* GeNbSi3Ti3 (No. 6): PET-OMAD-S (machine-learned potential) volume 14.9 Å^3/atom
* cubic perovskite AlLaO3, -2% [110] uniaxial strain: SCAN calculated minimum direct band gap 3.913 eV [experiment: unstrained AlLaO3 (R-3c): band gap 5.6 eV (single crystal, optical measurement)]
* ordered Ba0.5Sr0.5TiO3 (No. 99), +2.4% [100] uniaxial strain: PET-OMAD-S (machine-learned potential) volume 12.4 Å^3/atom
* CNTi2 (No. 25): GFN1-xTB (tight binding) volume 9.5 Å^3/atom
* Li2NbO6V (No. 148): r²SCAN second-order elastic constant C33 308.5 GPa, second-order elastic constant C44 117.8 GPa, VRH Poisson's ratio 0.212, isotropic aggregate VP 8.421 km/s, transverse wave speed cT in a polycrystalline solid 5.093 km/s, θD from the mean sound velocity 782.5 K
* Cr2Cs6O5 (No. 8), -0.5% [100] uniaxial strain: GGA-PBE distance from chromium to the furthest atom in its first coordination sphere 1.853 Å, avg. transverse strain εT 0.216 %
* ErVO3 (Pm-3m): GGA-PBEsol volume 10.7 Å^3/atom
* C4Hf6N3Nb (No. 160): PET-OMat-S (machine-learned potential) enthalpy of formation -1.26 eV/atom
* ordered Ge0.25Si0.75 (No. 156): GGA-PBEsol (remark: without LO-TO splitting) ω_max(Γ) 492 cm⁻¹ [experiment: Ge0.25Si0.75 (diamond-type random alloy, Fd-3m): highest zone-centre phonon 502 cm⁻¹ (film, 300 K, Raman scattering)]
* MgZnO2 (P-4m2), at 12 GPa: HSE06@PBE calculated energy band gap 4.07 eV [experiment: MgZnO2 (alloy, P63mc): band gap 4.5 eV (film)]
* Cl2Sc (No. 225): PET-OMat-S (machine-learned potential) volume 22.3 Å^3/atom
* tetragonal NiO6Sr2W, under 10 GPa: GGA-PBE largest on-site spin moment 1.574 Bohr magnetons [experiment: NiO6Sr2W (I4/m): ordered moment 1.9 μB (for Ni, give or take 0.2, at 1.5 K, by neutron diffraction, on a powder)]
* ordered CdS0.8Te0.2 (No. 160): PET-MAD-S 1.6 (machine-learned potential) enthalpy of formation -0.75 eV/atom
* GeLa2O7Si (No. 8), with the lattice vectors of In2GeSiO7: r²SCAN mean distance to the closest neighbouring atom 1.770 Å, ⟨dNN⟩ (La site, 6-fold coordination) 2.358 Å
* Na9Sn4 (Cmcm): GGA-PBEsol volume 27.8 Å^3/atom [experiment: volume 28.99 Å³/atom (diffraction)]
* B8Ni6V7 (No. 175): GGA-PBE magnetic moment 0.00 μ_B/atom
* As2CdGe (No. 39): PET-OMAD-S (machine-learned potential) volume 25.2 Å^3/atom
* LuO7ScSi2 (No. 5), under biaxial strain of +3.6% in the (100) plane: GGA-PBEsol distance from scandium to the furthest atom in its first coordination sphere 2.162 Å, (100) out-of-plane strain -3.043 %
* Nb4SSe7 (P3m1), -1% biaxial strain in the (0001) plane: rev-vdW-DF2 (remark: doubtful) N(E) within ~0.4 eV of EF 0.689 states/eV per atom
* CdO3Ti (No. 161): PBE0 calculated energy band gap 4.86 eV [experiment: CdO3Ti (phase not stated): band gap 2.8 eV]
* Bi2CuS4, freestanding sheet, with the lattice vectors of MnBi2S4: LDA N(E) within ~0.2 eV of EF 0.526 states/eV per atom
* BInLi3 (No. 221): GGA-PBE density 2.994 g/cc, mean distance to the closest neighbouring atom 2.345 Å, lattice parameter a 4.331 Å, ⟨dNN⟩ (Li site, 2-fold coordination) 2.165 Å
* MoN6W5 (No. 44), +4.5% biaxial (001) strain at constant perpendicular cell length: r²SCAN N(E) within ~0.4 eV of EF 0.371 states/eV per atom, strain energy per atom 95.50 meV/atom, average in-plane stress (tensile positive) 27.68 GPa
* ordered In0.2Ga0.8P0.8Sb0.2 (No. 160), ε = +1% along [0001], all other strain components zero: GGA-PBEsol strain energy per atom 0.912 meV/atom, tension-positive uniaxial stress 1.421 GPa